DFT results

Crystal  Symmetry  Case  lab value  Method  Remark  Result
GaN  -  -  thermal conductivity = 2.2 W/(cm K), or 220 W/(m K) (wurtzite, 300 K), thermal conductivity = 2 W/(cm K), or 200 W/(m K) (single crystal, 1e+18 carriers per cm³, in the basal plane, 298 K, n-type, laser flash), thermal conductivity = 225 W/(m K) (wurtzite, along c, low defect density, natural isotopes)  PET-OMat-S (machine-learned potential)  -  mean lattice thermal conductivity at 300 K 190.5 W/(m K); lattice thermal conductivity across the c axis at 300 K 192.6 W/(m K); lattice thermal conductivity along the c axis at 300 K 186.1 W/(m K); mean lattice thermal conductivity at 300 K with a single isotope of each element 251.0 W/(m K)
c-Zr₃N₄  I4̄3d, cubic  +2% biaxial strain in the (001) plane  unstrained Zr3N4 (cubic (c-Zr3N4), I-43d): density = 7.15 g/cm³  HSE06  -  density 6.961 g/cm³; mean distance to the nearest neighbour 2.187 Å; shortest distance from N to its first shell of neighbours 2.181 Å; longest distance from N to its first shell of neighbours 2.726 Å; strain normal to the (001) plane -1.152 %
CH₅NO₂  Pc, monoclinic  -  -  HSE06+D3(BJ)  -  lowest optical phonon at the zone centre (negative if imaginary) 53.20 cm⁻¹
GaTiO  P4/nmm  -  -  MACE-MPA-0 (machine-learned potential)  -  formation energy -1.23 eV/atom
K4ZnSb2  R-3m  +1% biaxial strain in the (10-10) plane  -  r2SCAN  -  volume 43.4 Å³/atom
Al₃Zr  P4/mmm, tetragonal  -  Al3Zr (I4/mmm): volume = 17.26 Å³/atom (diffraction)  r2SCAN  -  volume 17.8 Å³/atom
Gd₃ScO  Pm3̄m, cubic  -1.2% biaxial strain in the (001) plane  -  r2SCAN  not the ground state; without LO-TO splitting  highest zone-center phonon 284 cm-1
AlHfBi  P4/nmm, tetragonal  -  -  PET-OMat-S (machine-learned potential)  -  shear modulus (Hill average) 24.53 GPa; Young's modulus (Hill average) 65.67 GPa; elastic constant C11 88.88 GPa; elastic constant C12 60.83 GPa; elastic constant C13 52.75 GPa; elastic constant C33 98.66 GPa
HfNbTi₂N₄  Cmmm, orthorhombic  -  -  PET-OMAD-S (machine-learned potential)  without LO-TO splitting  highest zone-center phonon 639 cm-1
Ga₃AlP₂Sb₂  Cmm2, orthorhombic  -  -  r2SCAN  -  volume 24.4 Å³/atom
Mg₃BeS₂Se₂  R3m, rhombohedral  -  -  HSE06  -  computed band gap 3.57 eV
LiZn2GaS4  I-42m  at 15 GPa  -  r2SCAN  -  static dielectric constant 7.1
AgInSb  P4/nmm, tetragonal  -  -  MACE-MPA-0 (machine-learned potential)  -  lowest optical phonon at the zone centre (negative if imaginary) 22.90 cm⁻¹
Sc₃CuO₆  P1̄, triclinic  +3% biaxial strain in the (010) plane, other dimensions held  -  DD-r²SCANH  -  computed smallest direct gap 2.377 eV
Zr₄RhGa  I422, tetragonal  -  -  PBEsol  without LO-TO splitting  highest zone-center phonon 249 cm-1
AlInN₂  Pmc2₁, orthorhombic  -  -  r2SCAN  -  volume 12.8 Å³/atom
Fe2GaC  C2/m  -  -  LDA  not the ground state  computed band gap 0.00 eV
MgAg2GeSe4  I-4  -  -  HSE06  -  computed band gap 1.60 eV
KPS2  P-3m1  -  -  M11-L  -  onset of strong absorption (10 per μm) 1.784 eV; reflectance at 589 nm 40.97 %; refractive index at 589 nm 4.468; extinction coefficient at 589 nm 0.616; refractive index at 193 nm 0.791; extinction coefficient at 193 nm 1.467
BaMg₂Pb₃S₆  C2/m, monoclinic  -  -  r2SCAN  -  lowest optical phonon at the zone centre (negative if imaginary) -50.51 cm⁻¹; mean electronic relative permittivity 7.463; long-wavelength refractive index (mean over directions) 2.732
Al₄N₃P  Cm, monoclinic  +2.25% shear strain between [010] and [100]  -  r2SCAN  -  computed band gap 0.78 eV
Al₄PAs₂Sb  I4̄2m, tetragonal  -  -  r2SCAN  -  electron effective mass 0.26 m_e
HfSc₃Ir₂  Fmm2, orthorhombic  -  -  SevenNet-0 (machine-learned potential)  -  volume 20.1 Å³/atom
AuCuSb₂  Amm2, orthorhombic  -  -  PBEsol  -  computed band gap 0.00 eV